Simulation summary

Within HSE06, the (001) facet of BaAg4As2 (P42/mnm) (8.6 Å film) (remark: doubtful: it includes the strain energy of another functional's geometry) is found to have a surface energy γ of 0.61 J m-2.
Within HSE06, a neutral missing Al atom (v_Al) in GaAlS2Se (Cm) (30-atom cell) (remark: doubtful) is found to have a net magnetic moment of the simulation cell (spin only) of 1 Bohr magnetons.
The (100) surface of RbCuO2 (Cmcm) (7.3 Å film) was studied in HSE06, where its average nearest-neighbor distance ⟨dNN⟩ equals 2.034 Å, its height difference between the highest and lowest nuclei in the film equals 4.770 Å and its shortest interatomic distance d_min equals 1.809 Å.
Within HSE03, P substituting for Se (site 1 of 2) in Ba2SiSSe3 (P21/m) (4.17% P) is found to have a calculated largest eigenvalue gap in the neighborhood of the Fermi level of 1.938 eV, a calculated energy gap between occupied and unoccupied states of 1.070 eV, a net magnetic moment of the simulation cell (spin only) of 1 Bohr magnetons and a largest on-site spin moment of 0.404 Bohr magnetons.
Within PBEsol, Fe replacing Ti (Fe_Ti) in Sn2TiO4 (P42/mbc) (1 in 4) (remark: doubtful: the moment doesn't fit the electron count, so bands are partly filled on this k-mesh) is found to have a calculated largest eigenvalue gap in the neighborhood of the Fermi level of 0.310 eV and a calculated energy gap between occupied and unoccupied states of 0.000 eV. Experiment gives Sn2TiO4 (P42/mbc) an optical gap of 1.5 eV (roughly, the onset of the photovoltage, at an unstated temperature, by surface photovoltage spectroscopy, on a powder).
A neutral missing Pd atom (v_Pd) (site 3 of 4) in Hf2Pd9Bi (P4/mmm) (24-atom cell, from the pure elements) was studied in PBEsol, where its ΔEf equals 2.42 eV.
Within HSE06, the (100) facet of RbAuS2 (Cmcm) (5.7 Å film) is found to have an average nearest-neighbor distance ⟨dNN⟩ of 2.555 Å, a height difference between the highest and lowest nuclei in the film of 2.979 Å and a shortest interatomic distance d_min of 2.338 Å.
NaCl-type stannous telluride was studied in r²SCAN+SOC, where its calculated energy gap between occupied and unoccupied states equals 0.093 eV.
The (100) facet of Ta2Ni3 (P4/nmm) (7.8 Å film) was studied in PBEsol, where its density of states N(E) averaged over approximately EF ± 0.2 eV equals 0.994 states/eV per atom.
The (10-10) facet of Zr3Ni4Si2 (P-62m) (16.3 Å film) was studied in r2SCAN, where its density of states N(E) averaged over approximately EF ± 0.2 eV equals 0.899 states/eV per atom.
As replacing Se (As_Se) in MnNi3Se4 (P-43m) (1 in 16) was studied in optB86b-vdW (remark: doubtful: it includes the strain energy of another functional's geometry), where its ΔE_sub equals 0.62 eV.
The (100) facet of BaCuBSe3 (C2/m) (15.4 Å film) was studied in PBEsol (remark: doubtful: the cells may differ in a second way, such as a distortion that only some of them made, so their differences needn't come from the stated change), where its electron affinity χ equals 3.38 eV.
Neutral interstitial O (O_i) in PtPd14Cu (Amm2) (48-atom cell) was studied in r2SCAN, where its density of states N(E) averaged over approximately EF ± 0.4 eV equals 1.523 states/eV per atom.
CsOsNO3 (Pnma) was studied in PBEsol, where its V/N equals 20.3 Å³/atom. Measurements on it find a volume of 20.53 Å³/atom (diffraction).
Within HSE06, SrZnF4 (C2/c) is found to have a calculated largest eigenvalue gap in the neighborhood of the Fermi level of 7.557 eV and a calculated energy gap between occupied and unoccupied states of 7.557 eV.
Within r²SCAN+SOC, a neutral missing Te atom (v_Te) (site 2 of 7) in Cd3Zn4Te7 (P1) (42-atom cell, from the pure elements) (remark: doubtful: it includes the strain energy of another functional's geometry) is found to have a ΔEf of 2.80 eV.